According to PBE+D4, Bi8Te9 in R-3m, No. 166 (+0.75% biaxial strain in the (0001) plane) has a volume per atom of 34 Å³/atom. When unstrained Bi8Te9 (R-3m) is measured, the volume is 34.02 Å³/atom (diffraction). According to PBEsol, aluminium sulfide in Cc, No. 9 (remark: doubtful) has an electron effective mass of 0.29 m_e. According to PBE+D3(BJ), TiPtS4 in P2/m, No. 10 has a Voigt–Reuss–Hill shear modulus of 29.80 GPa, an E_Hill of 73.65 GPa and a VRH Poisson's ratio of 0.236. At the PBEsol level, PbFCl-type CaFBr shows a lowest zone-center optical phonon frequency (negative if imaginary) of 78.41 1/cm, a mean clamped-ion dielectric constant of 3.345, a n_avg (long-wavelength limit, mean over directions) of 1.829 and a double refraction (ne − no) of -0.082. According to HSE06@PBE, K3NbO8 in I-42m (on the lattice of Rb3NbO8) has a computed smallest direct gap of 5.144 eV. At the r²SCAN level, TaW2Mo2 in C2/m, No. 12 shows a volume per atom of 16 Å³/atom. At the PET-OMat-S+D3(BJ) (machine-learned potential) level, ordered Cd0.5Zn0.5Te in P3m1, No. 156 (at 1.5 GPa) shows a volume per atom of 30 Å³/atom. According to MACE-MPA-0 (machine-learned potential), 4H-germanium (started as P63/mmc) has a Voigt–Reuss–Hill shear modulus of 45.04 GPa, an E_Hill of 112.9 GPa, a C11 of 138.1 GPa, a C12 of 50.01 GPa, a C13 of 37.13 GPa and a C33 of 160.4 GPa. As measured, Ge (Fd-3m) has a shear modulus of 54.5 GPa (isotropic aggregate from single-crystal elastic data). As measured, Ge (cubic, Fd-3m) has a Young's modulus of 130.3 GPa (298 K). According to PBEsol, cubic SrVO3 in Pm-3m, No. 221 (spins alternating (110) planes) (remark: doubtful) has a highest spin moment of any atom of 0.001 Bohr magnetons. At the PBEsol level, InAlPAs in R3m, No. 160 (remark: without LO-TO splitting) shows a maximum zone-center phonon frequency (no LO-TO splitting) of 377 1/cm. At the PBE+D3(BJ) level, SnSSe in P-3m1, No. 164 (-2.4% biaxial strain in the (0001) plane, other dimensions held) shows a mean nearest-neighbour (NN) spacing of 2.615 angstrom, a minimum distance from Se to its nearest neighbors of 2.678 angstrom and a longest center-to-vertex distance in the Se coordination polyhedron of 2.678 angstrom. At the PBEsol level, Cr2VWMn4 in R-3m (+1.5% biaxial strain in the (0001) plane) shows a strain component in the direction normal to (0001) of -1.446 %. According to SevenNet-l3i5 (machine-learned potential), Mg4AsI5 in P-62m, No. 189 has a C44 of 13.83 GPa and a VRH Poisson's ratio of 0.371. At the PBE level, ZrSi2C2Sn in Imm2, No. 44 (on the lattice of GeSi2C2Sn) shows a mean nearest-neighbour (NN) spacing of 2.028 angstrom and a ⟨dNN⟩ (Zr site, 2-fold coordination) of 2.589 angstrom. At the LDA level, zirconium tetraiodide in P-43m, No. 215 (+2% biaxial strain in the (001) plane) shows a ΔE vs. the undeformed cell of 1.360 meV/atom and an average of the two in-plane principal stresses (tension taken as positive) of 0.284 GPa. At the SevenNet-l3i5 (machine-learned potential) level, ordered Mg0.25Zn0.75Se in Pm-3m, No. 221 shows a Voigt–Reuss–Hill shear modulus of 31.75 GPa, an E_Hill of 82.50 GPa, a C11 of 105.0 GPa, a C12 of 50.20 GPa, a C44 of 35.05 GPa and a VRH Poisson's ratio of 0.299. According to TPSS, WTaSe3Te in P3m1 (-0.8% uniaxial strain along [11-20]) has a DOS near EF (about ±0.2 eV) of 0.673 states/eV per atom. At the rev-vdW-DF2 level, SnGe3Se4 in R3m (remark: doubtful: it includes the strain energy of another functional's geometry) shows a total energy with respect to the Cm-ordered phase of 7.696 meV/atom. According to SevenNet-0+D3(BJ) (machine-learned potential), CdCl2 in P42/nmc (remark: doubtful: the cell is unstable against strain in DFT) has a C11 of 46.48 GPa, a C12 of 50.02 GPa, a C13 of 22.51 GPa, a C33 of 21.32 GPa and a C44 of 0.77 GPa. At the PBEsol level, Sr2TiSnO6 in P4/mmm (at 2 GPa) shows a lattice constant a of 3.974 angstrom, a cell parameter along the c axis of 7.914 angstrom, a crystallographic density Dx of 5.818 g/cm^3, a mean nearest-neighbour (NN) spacing of 2.115 angstrom, a minimum distance from Sn to its nearest neighbors of 1.987 angstrom and a longest center-to-vertex distance in the Sn coordination polyhedron of 2.049 angstrom. According to PBEsol, LuInGa2O6 in R3 has an electron effective mass of 0.26 m_e. At the bond-order (force field) level, ordered CdSe0.5Te0.5 in Cm, No. 8 (-2% biaxial strain in the (001) plane) shows a ΔE vs. the undeformed cell of 5.395 meV/atom and an average of the two in-plane principal stresses (tension taken as positive) of -1.536 GPa. According to HSE06@PBE, YInB2N4 in Cm, No. 8 (at 5 GPa) has a computed E_gap of 1.9 eV. At the PBEsol level, HfGeSi4O12 in C2, No. 5 (at 9 GPa) shows a volume per atom of 11 Å³/atom. According to PBEsol, YSc3In3N7 in R3m, No. 160 has a hole eff. mass (directional harmonic avg.) of 0.409 m_e. At the PBEsol level, monoclinic Sr2CaWO6 shows a lattice constant a of 5.736 angstrom, a b of 5.873 angstrom, a cell parameter along the c axis of 9.965 angstrom, a crystallographic density Dx of 5.979 g/cm^3, a mean nearest-neighbour (NN) spacing of 2.078 angstrom and an interaxial angle β in the conventional cell of 125.0 deg. In the lab, it shows a = 5.77, b = 5.854 Å (powder X-ray diffraction, on the paper's own axes). At the PBEsol level, ordered SnS1.5Se0.5 in Ima2, No. 46 shows a longest center-to-vertex distance in the Sn coordination polyhedron of 2.692 angstrom. According to SevenNet-0 (machine-learned potential), tin antimonide in F-43m, No. 216 has an E_f of 0.0 eV per atom. According to PET-MAD-S 1.6+D3(BJ) (machine-learned potential), InSc2AlN4 in P-4m2, No. 115 (+0.75% biaxial strain in the (001) plane) has a volume per atom of 14 Å³/atom. At the PBE level, GaAl2BP4 in Pm, No. 6 (+2% biaxial strain in the (001) plane) shows a computed smallest direct gap of 0.884 eV. At the r²SCAN level, LaAu2 in P6/mmm, No. 191 (remark: doubtful) shows a lowest zone-center optical phonon frequency (negative if imaginary) of 48.80 1/cm. At the HSEsol level, Sr2ZrSnO6 in Fm-3m, No. 225 shows a computed smallest direct gap of 5.814 eV.